Simulation summary

| Crystal | Space group | Case | lab value | Method | Remark | Calculated band gap [eV] |
|---|---|---|---|---|---|---|
| B3Co6GeHf3Si2 | Fmm2 | -2.25% biaxial strain in the (001) plane | - | MVS | - | 0.00 |
| Co2Fe5Ni | Cmm2 | - | - | DFT (PBEsol) | - | 0.00 |
| Pb3WO6 | Fm-3m | - | - | HSE06@PBE | - | 1.16 |
| Ca6Si2NF | Fm-3m | - | - | DFT (PBEsol) | doubtful: the gap is so narrow that the bands may be crossed or inverted | 0.07 |
| Cu2GaMn | P4/mmm | - | - | r²SCAN-L | not the ground state; doubtful: it relaxed to a cell whose proportions differ from the given one's by over 8% | 0.00 |
| AuNi5Pt4 | P4/mmm | spins ferromagnetic | - | HSE06 hybrid DFT | - | 0.00 |
| C6H5AsO3 | P21/m | at 1 GPa | - | r²SCAN+D3(BJ) | - | 2.34 |
| Mn3Ni7PdPt | Pmmm | - | - | PBEsol+DMFT | - | 0.00 |
| BaMgF4 | Cmcm | - | BaMgF4 (Cmc21): optical gap 9.5 eV (absorption onset from transmission and excitation spectra) | HSE06 hybrid DFT | - | 9.23 |
| O2SbTi3 | P-3m1 | at 9 GPa | - | HISS | - | 0.00 |
| Hg2MgS3 | Cc | - | - | r²SCAN0 | - | 2.44 |
| orthorhombic-I zirconia | - | +4.5% shear strain between [010] and [001] | ZrO2 (phase not stated): band gap 5.8 eV (gate oxide) | TPSSh | - | 4.78 |